Within mTASK, SrMg2Ir4Si4 (I-42m) (uniaxial [100] strain of -3%) is found to have a D(E) averaged from about 0.4 eV below to about 0.4 eV above E_F of 0.340 states/eV per atom. antimony selenide bromide (P3m1) (P3m1 configuration, 25% heteroatomic pairs) was studied in DFT-LDA (remark: doubtful: it includes the strain energy of another functional's geometry), where its energy difference ΔE with respect to the P63mc ordered configuration equals 144.2 meV/atom. RbAgC2 (P42/mmc) was studied in r2SCAN meta-GGA, where its C33 equals 13.14 GPa, its C44 equals 2.37 GPa and its Voigt-Reuss-Hill Poisson ratio ν_VRH equals 0.299. Within evGW@r2SCAN, Ca2SiSe4 (Cmmm) is found to have an optical absorption threshold at 10 per micron of 3.548 eV, a spectral reflectance at 589 nm of 18.36 %, a refractive index n (λ = 589 nm) of 2.498, an extinction coefficient at 589 nm of 0.058, a refractive index n (λ = 193 nm) of 3.166 and an extinction coefficient at 193 nm of 1.486. Within Stillinger-Weber (force field), ordered Cd0.5Zn0.5Se0.25Te0.75 (Pmm2) is found to have a volume of 29.5 A^3/atom. Within r2SCAN+D3(BJ), C6H8N2O2 (P21/c) (+1.2% (001) biaxial strain) is found to have a volume of 8.5 A^3/atom. Experimentally, unstrained C6H8N2O2 (P21/c) has a volume of 9.13 Å³/atom (100 K, diffraction). V2Mn3CoGe2 (R3m) (on the lattice of V2Mn3CoSn2) was studied in HSE06 hybrid DFT (remark: doubtful), where its theoretical E_gap equals 0.90 eV. Within r2SCAN meta-GGA, Hf4CP (I41md) is found to have a ΔH_f of -0.77 eV atom⁻¹. Within GW (G0W0@PBE), Cs2NaNF6 (Fm-3m) is found to have a theoretical E_gap of 5.43 eV. La2BiScSe6 (Fm-3m) (pressurized to 1 GPa) was studied in DFT (PBEsol), where its a-axis length equals 10.37 Å, its ρ equals 5.989 g/cm³, its avg. NN distance r_NN equals 2.760 Å and its mean distance d_avg of the 6 nearest atoms from the Bi site equals 2.671 Å. Within MACE-MPA-0 (machine-learned potential), LaPd6Bi (P4/mmm) is found to have a compression modulus of 118 GPa. Within DFT (PBEsol), CsNa2TaSe3S (Cm) is found to have a theoretical E_gap of 2.03 eV. hexagonal graphite (carbon) ([11-20]–[0001] shear strain: +1.5%) was studied in DFT-LDA, where its theoretical E_gap equals 0.00 eV. Experimentally, unstrained C (graphite, P63/mmc) has a band gap of 0.0 eV (0 K). N (P63/mmc) was studied in HSE06+D3 (remark: doubtful: two programs disagree under rev-vdW-DF2), where its unit-cell parameter c equals 7.426 Å. Experimentally, it has a = 4.04, c = 6.67 Å (hexagonal). PbCd6S3Se4 (R3m) was studied in HSE06 hybrid DFT, where its theoretical direct gap E_g,dir equals 1.034 eV. Within LAK, YPd2Ge2 (I4/mmm) is found to have a D(E) averaged from about 0.2 eV below to about 0.2 eV above E_F of 0.506 states/eV per atom. Within r2SCAN meta-GGA, La2MnPd3P4 (P-4m2) (remark: not the ground state) is found to have a C13 of 82.76 GPa, a C33 of 172.6 GPa, a C44 of 53.08 GPa, a largest local magnetic moment (spin contribution) of 3.986 μ_B, a Voigt-Reuss-Hill Poisson ratio ν_VRH of 0.317 and a longitudinal sound velocity v_l (polycrystalline) of 5.003 km s⁻¹. Within DFT (PBEsol), ordered In0.5Ga0.25Al0.25P (R3m) is found to have a hole conductivity effective mass (directional harmonic mean) of 0.209 m₀. SnB2O3F2 (P31m) was studied in r2SCAN meta-GGA, where its compression modulus equals 69 GPa. Pb2RuTaO6 (P4/mmm) (+2% biaxial strain in the (110) plane) was studied in optB88-vdW, where its D(E) averaged from about 0.2 eV below to about 0.2 eV above E_F equals 0.279 states/eV per atom, its spin polarisation of the electronic states near the Fermi level equals -54.22 % and its largest local magnetic moment (spin contribution) equals 0.756 μ_B. InWN3 (Pmc21) (+1% biaxial strain in the (001) plane) was studied in DFT-LDA, where its theoretical E_gap equals 0.89 eV. Within HSE06+D3(BJ), C18H15IF3NO (P1) is found to have a theoretical direct gap E_g,dir of 4.453 eV. Nb2Ir5Mn (Amm2) was studied in PET-OMat-S (machine-learned potential), where its Hill-averaged shear modulus G_H equals 146.4 GPa, its aggregate Young's modulus Y (VRH) equals 357.0 GPa, its Voigt-Reuss-Hill Poisson ratio ν_VRH equals 0.220, its longitudinal sound velocity v_l (polycrystalline) equals 4.943 km s⁻¹, its shear sound speed (polycrystalline) equals 2.963 km s⁻¹ and its θ_D from elastic constants equals 396.1 K. Within PET-OMat-S (machine-learned potential), Mn2Fe3Pd2 (I4mm) is found to have a volume of 12.8 A^3/atom. Within PBEsol+DMFT, MoW2C (Cmcm) is found to have a maximum long-time d-shell magnetic moment in the paramagnetic phase of 0.072 μ_B, a max. d-shell μ_inst of 1.742 μ_B and a mass enhancement factor of 1.039. Within HISS, Sc4SbS2 (Cmcm) (-1.5% (001) biaxial strain) is found to have a theoretical E_gap of 0.00 eV. Li7Cu (Cmmm) was studied in DFT (PBEsol), where its longest Li bond length in the first coordination shell equals 3.351 Å. Cs2NaLi2Br5 (P1) (+1.5% uniaxial strain along [100]) was studied in evGW0@r2SCAN (remark: doubtful: the cell's symmetry or starting geometry may have kept it from a lower structure), where its theoretical direct gap E_g,dir equals 7.051 eV. Fe5Si (P-3m1) was studied in PET-OMat-S (machine-learned potential), where its lowest optical phonon frequency at Γ (imaginary shown as negative) equals 190.5 cm-1. mercury dichloride (Pnma) was studied in rev-vdW-DF2, where its theoretical E_gap equals 2.64 eV. Experimentally, it has a band gap of 4.4 eV. Within SCAN+rVV10, Cd2Mg3Te5 (I-4m2) (remark: doubtful: it includes the strain energy of another functional's geometry) is found to have a ΔH_f of -0.75 eV atom⁻¹. Within DFT (PBEsol), TiNbAlC (P-3m1) (P-3m1 order with 0% unlike pairs) is found to have a theoretical E_gap of 0.00 eV.